DFT results

Formula & Symmetry & Case & Theory & Result & experiment \\
\hline
SiGe$_{11}$ & P3m1, no. 156 & uniaxial strain ∥ [11$\bar{2}$0]: -0.75% & DFT-PBE & unit-cell edge length a 4.038 Å; c 20.01 Å; volumetric mass density 4.884 g/cm^3; average nearest-neighbor distance 2.468 Å; minimum first-shell coordination distance d$_{min}$ of Si 2.441 Å; d$_{max}$ from Si to its first coordination shell 2.460 Å & - \\
Sn$_{2}$GeSi$_{3}$N$_{8}$ & Pm, no. 6 & (001) biaxial strain, ε = +1.5% & DFT-PBEsol & unit-cell edge length a 8.037 Å; cell parameter along the b axis 3.142 Å; c 7.960 Å; volumetric mass density 4.733 g/cm^3; average nearest-neighbor distance 1.805 Å; minimum first-shell coordination distance d$_{min}$ of Ge 1.811 Å & - \\
MgZnO$_{2}$ & Cm, no. 8 & - & DFT-PBEsol & unit-cell edge length a 11.70 Å; cell parameter along the b axis 3.268 Å; c 5.609 Å; volumetric mass density 4.272 g/cm^3; average nearest-neighbor distance 1.967 Å; conventional-cell β 118.1 degrees & - \\
In$_{4}$Sb$_{3}$P & P$\bar{4}$3m, no. 215 & - & DFT-PBE & unit-cell edge length a 6.464 Å; volumetric mass density 5.260 g/cm^3; average nearest-neighbor distance 2.727 Å & - \\
HfZrTiN$_{3}$ & Imm2, no. 44 & (001) biaxial strain, ε = -0.8% & DFT-PBE & unit-cell edge length a 3.141 Å; cell parameter along the b axis 4.444 Å; c 9.556 Å; volumetric mass density 8.954 g/cm^3; average nearest-neighbor distance 2.205 Å; minimum first-shell coordination distance d$_{min}$ of Ti 2.203 Å & - \\
Ga-II & I$\bar{4}$3d, no. 220 & - & DFT-r2SCAN & unit-cell edge length a 5.979 Å; volumetric mass density 6.500 g/cm^3; average nearest-neighbor distance 2.796 Å; minimum first-shell coordination distance d$_{min}$ of Ga 2.796 Å; d$_{max}$ from Ga to its first coordination shell 2.796 Å & Ga (orthorhombic, Cmce): density 5.904 g/cm³ \\
Ti5Ge3 & P63/mcm & -3% uniaxial strain along [1-100] & DFT-PBEsol & unit-cell edge length a 7.356 Å; c 5.167 Å; volumetric mass density 6.142 g/cm^3; average nearest-neighbor distance 2.544 Å; minimum first-shell coordination distance d$_{min}$ of Ti 2.513 Å; d$_{max}$ from Ti to its first coordination shell 3.274 Å & unstrained Ti5Ge3 (D8_8, P63/mcm): a = 7.563, c = 5.228 Å \\
CaAgP & P$\bar{6}$2m, no. 189 & - & DFT-PBE & unit-cell edge length a 7.067 Å; c 4.201 Å; volumetric mass density 4.904 g/cm^3; average nearest-neighbor distance 2.768 Å; minimum first-shell coordination distance d$_{min}$ of P 2.687 Å; d$_{max}$ from P to its first coordination shell 2.995 Å & a = 7.043, c = 4.161 Å (hexagonal ordered-Fe2P type, 300 K, powder XRD) \\
NbVN$_{2}$ & P4/mmm, no. 123 & - & DFT-PBEsol & unit-cell edge length a 3.006 Å; c 4.245 Å; volumetric mass density 7.440 g/cm^3; average nearest-neighbor distance 2.122 Å & - \\
Fe$_{3}$Pt$_{6}$Ni$_{2}$Ag & C2/m, no. 12 & (010) biaxial strain, ε = -1.2% & DFT-PBE & unit-cell edge length a 9.216 Å; cell parameter along the b axis 5.594 Å; c 6.578 Å; volumetric mass density 15.32 g/cm^3; average nearest-neighbor distance 2.636 Å; minimum first-shell coordination distance d$_{min}$ of Ni 2.645 Å & - \\
MgCdHgSe$_{3}$ & P3m1, no. 156 & - & DFT-r2SCAN & unit-cell edge length a 4.313 Å; c 10.51 Å; volumetric mass density 5.630 g/cm^3; average nearest-neighbor distance 2.620 Å; minimum first-shell coordination distance d$_{min}$ of Cd 2.652 Å; d$_{max}$ from Cd to its first coordination shell 2.656 Å & - \\
HfTi3Si4 & Pmmm & +4.5% biaxial strain in the (001) plane & DFT-r2SCAN & unit-cell edge length a 3.868 Å; cell parameter along the b axis 4.480 Å; c 7.342 Å; volumetric mass density 5.670 g/cm^3; average nearest-neighbor distance 2.649 Å; minimum first-shell coordination distance d$_{min}$ of Hf 2.713 Å & - \\
Dy$_{2}$Ni$_{12}$P$_{7}$ & P$\bar{6}$, no. 174 & - & DFT-PBE & unit-cell edge length a 9.022 Å; c 3.685 Å & - \\
CsSrI$_{3}$ & Cm, no. 8 & - & DFT-PBEsol & unit-cell edge length a 9.022 Å; cell parameter along the b axis 8.972 Å; c 6.390 Å; volumetric mass density 3.861 g/cm^3; average nearest-neighbor distance 3.335 Å; conventional-cell β 91.21 degrees & CsSrI3 (Cmcm): density 4.25 g/cm³ (single crystal, Eu-doped) \\
ScPb$_{2}$NbO$_{6}$ & P4/mmm, no. 123 & - & DFT-PBEsol & unit-cell edge length a 4.037 Å; c 8.119 Å; volumetric mass density 8.134 g/cm^3; average nearest-neighbor distance 2.133 Å & - \\
C54 TiSi$_{2}$ & Fddd, no. 70 & (001) biaxial strain, ε = +1.5% & DFT-PBE & unit-cell edge length a 4.874 Å; cell parameter along the b axis 8.386 Å; c 8.526 Å; volumetric mass density 3.966 g/cm^3; average nearest-neighbor distance 2.546 Å; minimum first-shell coordination distance d$_{min}$ of Ti 2.560 Å & TiSi2 (Fddd): a = 4.8, b = 8.268, c = 8.552 Å (diffraction, on the paper's own axes); unstrained TiSi2 (C54, Fddd): density 4.04 g/cm³ \\
AlB$_{2}$N$_{3}$ & Amm2, no. 38 & under 2 GPa pressure & rev-vdW-DF2 & unit-cell edge length a 6.052 Å; cell parameter along the b axis 2.669 Å; c 14.37 Å; volumetric mass density 2.594 g/cm^3; average nearest-neighbor distance 1.493 Å; minimum first-shell coordination distance d$_{min}$ of Al 1.724 Å & - \\
open-framework Si (Si24) & Cmcm & -0.75% biaxial strain in the (001) plane & DFT-PBE & unit-cell edge length a 3.828 Å; cell parameter along the b axis 10.68 Å; c 12.82 Å; volumetric mass density 2.136 g/cm^3; average nearest-neighbor distance 2.343 Å; minimum first-shell coordination distance d$_{min}$ of Si 2.337 Å & Si (Cmcm): a = 3.815, b = 10.684, c = 12.628 Å (single crystal, 100 K, single-crystal X-ray diffraction, on the paper's own axes); unstrained Si (Si24, Cmcm): density 2.163 g/cm³ \\
Sc$_{7}$InN$_{8}$ & P2/m, no. 10 & (001) biaxial strain, ε = -3% & DFT-PBE & unit-cell edge length a 5.397 Å; cell parameter along the b axis 3.120 Å; c 10.77 Å; volumetric mass density 5.027 g/cm^3; average nearest-neighbor distance 2.217 Å; minimum first-shell coordination distance d$_{min}$ of N 2.187 Å & - \\
Tl5Te3 & I4/mcm & - & DFT-PBEsol & unit-cell edge length a 8.785 Å; c 12.71 Å; volumetric mass density 9.513 g/cm^3; average nearest-neighbor distance 3.159 Å; minimum first-shell coordination distance d$_{min}$ of Tl 3.153 Å; d$_{max}$ from Tl to its first coordination shell 4.036 Å & a = 8.92, c = 12.61 Å (tetragonal), density 9.29 g/cm³ (Cr5B3 type, X-ray density, X-ray diffraction) \\
Pd$_{2}$Mn$_{3}$O$_{8}$ & R$\bar{3}$m, no. 166 & - & PBE+U & unit-cell edge length a 5.888 Å; c 15.80 Å & - \\
Mg$_{2}$Cd$_{2}$ZnHgTe$_{6}$ & C2, no. 5 & - & DFT-r2SCAN & unit-cell edge length a 6.458 Å; cell parameter along the b axis 19.32 Å; c 6.461 Å; volumetric mass density 5.376 g/cm^3; average nearest-neighbor distance 2.750 Å; conventional-cell β 90.06 degrees & - \\
Na$_{2}$La$_{2}$SbCl$_{5}$ & I4/mmm, no. 139 & under 4 GPa pressure & PBE+D3(BJ) & unit-cell edge length a 5.848 Å; c 16.87 Å; volumetric mass density 3.585 g/cm^3; average nearest-neighbor distance 2.802 Å; minimum first-shell coordination distance d$_{min}$ of Na 2.988 Å; d$_{max}$ from Na to its first coordination shell 3.315 Å & - \\
rhodplumsite (Rh$_{3}$Pb$_{2}$S$_{2}$) & - & (0001) biaxial strain, ε = -1% & DFT-PBEsol & unit-cell edge length a 5.656 Å; c 13.90 Å; volumetric mass density 10.19 g/cm^3; average nearest-neighbor distance 2.461 Å; minimum first-shell coordination distance d$_{min}$ of Rh 2.313 Å; d$_{max}$ from Rh to its first coordination shell 2.313 Å & unstrained Rh3Pb2S2 (rhodplumsite, R-3m): a = 5.73 Å, density 9.74 g/cm³ (calculated from cell, X-ray) \\